CdCrB3O7 (Cmme) was studied in PBE+U, where its enthalpy of formation equals -2.50 eV atom⁻¹. Within r²SCAN+rVV10, hexagonal CrLaGe3 (P63/mmc) ((0001)-plane biaxial strain: -3%) is found to have a magnetization M of 0.38 Bohr magnetons per atom. Experiment gives unstrained CrLaGe3 (hexagonal, P63/mmc) a saturation moment per atom of 0.25 μB. Sn2Si4C5Ge (P3m1) (-1.5% biaxial strain in the (0001) plane) was studied in PBE, where its strain energy equals 4.723 meV/atom and its mean in-plane stress (negative in compression) equals -3.054 GPa. Within PBEsol, cubic AlLi2Ti (Fm-3m) is found to have a bulk modulus K of 62 GPa. Within PBE, Hf2GeSiO8 (I-4) (-2% biaxial strain in the (100) plane) is found to have a mean in-plane stress (negative in compression) of -7.773 GPa. orthorhombic SnHgCu2S4 (Pmn21) was studied in SevenNet-0 (machine-learned potential), where its E − E(I-42m) equals -0.44 meV/atom. Within PBEsol, ScInN2 (P4/mmm) is found to have an elastic constant C13 of 127.7 GPa, an elastic constant C33 of 309.3 GPa and an elastic constant C44 of 130.1 GPa. Cd2MnSeTe2 (Imm2) (-3% biaxial strain in the (001) plane, other dimensions held) was studied in PBEsol, where its magnetization M equals 0.83 Bohr magnetons per atom. monoclinic titanium orthosilicate (C2) ((001)-plane biaxial strain: +1.5%) was studied in WC, where its mean atomic volume equals 20.9 Å^3/atom. Within rVV10, orthorhombic B2NP (Amm2) (at 3 gigapascals) is found to have a mean atomic volume of 11.9 Å^3/atom. orthorhombic Pd2Ca2Ge (Fdd2) ((100)-plane biaxial strain: +1%) was studied in PBE, where its density of states within about 0.2 eV of the Fermi energy equals 0.344 states/eV per atom. GaInNSb (P4/mmm) was studied in LDA (remark: without LO-TO splitting), where its highest phonon wavenumber at q = 0 (without LO–TO splitting) equals 262 cm⁻¹. Within revTPSS, cubic PZO (Pm-3m) (at 5 gigapascals) is found to have a shear modulus (VRH average) of 87.87 GPa, an E_VRH of 228.2 GPa, an elastic constant C11 of 369.9 GPa, an elastic constant C12 of 97.80 GPa and an elastic constant C44 of 65.11 GPa. Experimentally, PbZrO3 (cubic perovskite, Pm-3m) at ambient pressure has a C11 of 180.3 GPa (single crystal, paraelectric phase, softened close to the antiferroelectric transition temperature, Brillouin light scattering) and a C44 of 71.3 GPa (single crystal, paraelectric phase, about 151 K above the antiferroelectric transition, Brillouin light scattering). Within r²SCAN, tetragonal Ru9MoNb2 (P4/mmm) (at 4 gigapascals) is found to have a lattice parameter a of 3.840 Å, a length of lattice vector c of 11.56 Å, a mass density of 11.61 g/cm^3, an average nearest-neighbor distance ⟨d_NN⟩ of 2.697 Å, a minimum distance from Ru to its nearest neighbors of 2.682 Å and a distance from Ru to its farthest first-shell neighbor of 2.767 Å. Within PBE+D3(BJ), trigonal W2Se3Te (P3m1) is found to have a lattice parameter a of 3.333 Å, a length of lattice vector c of 13.03 Å, a mass density of 9.699 g/cm^3, an average nearest-neighbor distance ⟨d_NN⟩ of 2.570 Å, a minimum distance from Se to its nearest neighbors of 2.537 Å and a distance from Se to its farthest first-shell neighbor of 2.547 Å. Within PBE, tetragonal Si2GeSn (P-4m2) ((001)-plane biaxial strain: -0.75%) is found to have a strain energy of 1.104 meV/atom and a mean in-plane stress (negative in compression) of -0.895 GPa. Within PBE, tetragonal copper(I) vanadate (I-42m) is found to have a mean atomic volume of 11.9 Å^3/atom. Within r²SCAN, cubic Sn5Si3 (P-43m) is found to have a mean atomic volume of 29.1 Å^3/atom. Within optB88-vdW, hexagonal ZrW3S4Se4 (P-6m2) ((0001)-plane biaxial strain: -2.4%) is found to have a mean atomic volume of 20.1 Å^3/atom. Within PBEsol, orthorhombic Ta4CN3 (Cmmm) is found to have a mean atomic volume of 10.6 Å^3/atom. cubic BiTh (Pm-3m) was studied in PET-OMat-S (machine-learned potential), where its shear modulus (VRH average) equals 21.55 GPa, its E_VRH equals 58.92 GPa, its elastic constant C11 equals 95.27 GPa, its elastic constant C12 equals 63.36 GPa, its elastic constant C44 equals 26.35 GPa and its ν_H equals 0.367. Within PET-OMat-S+D3(BJ) (machine-learned potential), trigonal GaIn3Se4 (P3m1) is found to have a bulk modulus K of 28 GPa. A nanosheet of tin diselenide (uniaxially strained in-plane by +1.2%, normal to a shortest lattice vector) was studied in PBE, where its strain energy equals 1.047 meV/atom and its uniaxial membrane stress (negative in compression) equals 0.651 N/m. Within SevenNet-l3i5 (machine-learned potential), rhombohedral MoW (R-3m) (at 6 gigapascals) (remark: doubtful: it relaxed to a cell whose proportions differ from the given one's by over 8%) is found to have a mean atomic volume of 15.9 Å^3/atom.